Simulation summary

hexagonal Fe<sub>5</sub>Si<sub>3</sub> (P6<sub>3</sub>/mcm, #193) | DFT (PBEsol) | total magnetic moment per atom: 1.0 μ_B/atom; vs lab value: saturation moment per atom = 0.606 μB (D8_8 (Mn5Si3 type), 0 K)
CuNi7 (Fm-3m) | DFT (PBEsol) | total magnetic moment per atom: 0.5 μ_B/atom
MnFe2Ni3 (C2/m) | r2SCAN meta-GGA | total magnetic moment per atom: 1.8 μ_B/atom
tetragonal Bi<sub>4</sub>Fe<sub>2</sub>CaSr (P4mm, #99) | DFT (PBE) (remark: not the ground state) | total magnetic moment per atom: 0.7 μ_B/atom
monoclinic Ni<sub>2</sub>KO<sub>3</sub> (C2/m, #12) | r2SCAN meta-GGA | total magnetic moment per atom: 0.0 μ_B/atom
rhombohedral ZnMnTe<sub>2</sub> (R3m, #160) | DFT (PBEsol) (remark: not the ground state) | total magnetic moment per atom: 1.2 μ_B/atom
rhombohedral CoAg (R-3m, #166) | revPBE | total magnetic moment per atom: 0.9 μ_B/atom
cubic CuFeSr<sub>2</sub>O<sub>6</sub> (Fm-3m, #225), uniaxial [111] strain of -1.2% | DFT (PBEsol) | total magnetic moment per atom: 0.3 μ_B/atom
orthorhombic V<sub>4</sub>SnGe<sub>5</sub> (Imm2, #44), fixed SnSi<sub>4</sub>Ge<sub>5</sub> cell | vdW-DF-cx (remark: doubtful) | total magnetic moment per atom: 0.1 μ_B/atom
VSnO4 (Cmmm), +2.4% shear strain between [100] and [001] | DFT (PBEsol) | total magnetic moment per atom: 0.2 μ_B/atom
rhombohedral FeBiO<sub>3</sub> (R3c, #161), biaxial ε<sub>∥</sub> = +1%, (10-10) plane | DFT (PBEsol) | total magnetic moment per atom: 0.6 μ_B/atom; vs lab value: FeBiO3 (perovskite): saturation moment per atom = 0.01 μB (in a saturating field, 5 K, weak ferromagnetism of canted antiferromagnet, epitaxial film, SQUID magnetometry)
kalininite (Cr<sub>2</sub>ZnS<sub>4</sub>) | DFT (PBEsol) | total magnetic moment per atom: 0.9 μ_B/atom; vs lab value: saturation moment per atom = 0.8571 μB (single crystal, in a saturating field, 1.5 K, pulsed-field magnetisation)
B2 AuTi | DFT (PBE) | total magnetic moment per atom: 0.5 μ_B/atom
cubic FeGaO<sub>3</sub> (Pm-3m, #221) | DFT (PBE) | total magnetic moment per atom: 0.5 μ_B/atom; vs lab value: FeGaO3 (orthorhombic Pc2_1n, Pna21): saturation moment per atom = 0.09 μB (ceramic, 5 K, vibrating sample magnetometry)
Ba2TiVS6 (P-3m1), +2% biaxial strain in the (0001) plane | r2SCAN meta-GGA | total magnetic moment per atom: 0.1 μ_B/atom
Y2Mn2O7 (Fd-3m), -2.25% uniaxial strain along [001] | PBE+U | total magnetic moment per atom: 0.5 μ_B/atom; vs lab value: unstrained Y2Mn2O7 (Fd-3m): saturation moment per atom = 0.4818 μB (powder, 5 K, magnetization versus field)
rhombohedral FeLiC<sub>2</sub>O<sub>6</sub> (R32, #155) | DFT-LDA | total magnetic moment per atom: 0.5 μ_B/atom
rhombohedral Ni<sub>2</sub>CoFe<sub>2</sub> (R-3m, #166), (0001)-plane biaxial strain: +1.5%, cell clamped out of plane | DFT (PBEsol) | total magnetic moment per atom: 1.6 μ_B/atom
Rb2NaV3F12 (R-3m) | r2SCAN meta-GGA | total magnetic moment per atom: 0.3 μ_B/atom
Eu2ZrTiO6 (P4/mmm) | DFT-LDA | total magnetic moment per atom: 1.4 μ_B/atom
hexagonal NbFeS<sub>4</sub> (P-6m2, #187), (0001)-plane biaxial strain: +4.5%, cell clamped out of plane | vdW-DF2 | total magnetic moment per atom: 0.3 μ_B/atom
Fe2CoCu (P2/m), +3.6% biaxial strain in the (001) plane | LDA (VWN) | total magnetic moment per atom: 1.7 μ_B/atom
tetragonal Tl<sub>2</sub>V<sub>3</sub>Sc<sub>3</sub>C<sub>2</sub> (P-4m2, #115) | DFT (PBE) | total magnetic moment per atom: 0.3 μ_B/atom
Fe2Co3Pd3 (P-4m2) | LAK | total magnetic moment per atom: 1.6 μ_B/atom
tetragonal FeMnY<sub>2</sub>O<sub>6</sub> (P4/mmm, #123), fixed La<sub>2</sub>MnFeO<sub>6</sub> cell | DFT (PBE) | total magnetic moment per atom: 0.6 μ_B/atom
trigonal V<sub>2</sub>HfO<sub>6</sub> (P-3m1, #164) | optB86b-vdW | total magnetic moment per atom: 0.2 μ_B/atom
monoclinic NiFe<sub>5</sub> (C2/m, #12), uniaxial [010] strain of +2.4% | DFT (PBEsol) | total magnetic moment per atom: 2.2 μ_B/atom
orthorhombic NiFeB<sub>2</sub> (Imma, #74), biaxial ε<sub>∥</sub> = +1.5%, (001) plane | DFT-LDA | total magnetic moment per atom: 0.2 μ_B/atom
tetragonal Au<sub>3</sub>Fe<sub>2</sub> (I4/mmm, #139) | DFT (PBE) | total magnetic moment per atom: 1.2 μ_B/atom
CrSBr, free-standing 2D crystal | DFT (PBEsol) | total magnetic moment per atom: 1.0 μ_B/atom
cubic Pd<sub>2</sub>RhFe (Fm-3m, #225), fixed FeCoPd<sub>2</sub> cell | rSCAN | total magnetic moment per atom: 1.0 μ_B/atom
PbGeMo2Te6 (R3), +3% biaxial strain in the (0001) plane, other dimensions held | DFT-LDA | total magnetic moment per atom: 0.4 μ_B/atom